Calculated properties

compound & symmetry & system & functional & result & expt. \\
\hline
M'-YTaO4 & P2/c & Sr substituting for Y, 1 in 4 & r²SCAN+D3(BJ)-ATM & computed widest gap near the Fermi level 4.566 eV; computed gap between filled and empty levels 0.000 eV & YTaO4 (P2/c): optical gap 5.1 eV (at an unstated temperature, from absorption and luminescence, on a powder) \\
Ni3Cu & C2/m, No. 12 & neutral Ni vacancy (VNi) (next to 4 Cu and 8 Ni), supercell of 36 atoms & PBEsol & density of states within about 0.4 eV of the Fermi level 1.357 states/eV per atom; spin polarisation near the Fermi level -51.68 %; largest spin moment on one atom 0.563 μB & - \\
Ag2BiSbSe4 & Imma & (110) surface, 11.4 Å film & SG4 & ionization potential 4.4 eV & - \\
ordered PbS0.75Se0.25 (100) surface & P21/m, No. 11 & film 7.9 angstroms in thickness & MS0 & ionization potential 4.7 eV & - \\
ordered Nb2In0.5Ga0.5C & P-6m2, No. 187 & neutral native Nb interstitial (Nb(i)), supercell of 32 atoms & PBEsol & density of states within about 0.4 eV of the Fermi level 0.409 states/eV per atom & - \\
SrNiSi2 & - & slab cut parallel to the (11-20) plane, ~10 Å thick, indexed on the ordered crystal's axes, outermost Ni replaced by Pt & PBEsol & work function 3.5 eV & - \\
Y6Ga2Al & P-62m, No. 189 & - & r²SCAN+SOC & density of states within about 0.2 eV of the Fermi level 1.266 states/eV per atom & - \\
La2Rh3Au & R-3m, No. 166 & neutral Rh vacancy (VRh), 24-atom supercell, referenced to the pure elements & r²SCAN+SOC & defect formation energy 1.9 eV & - \\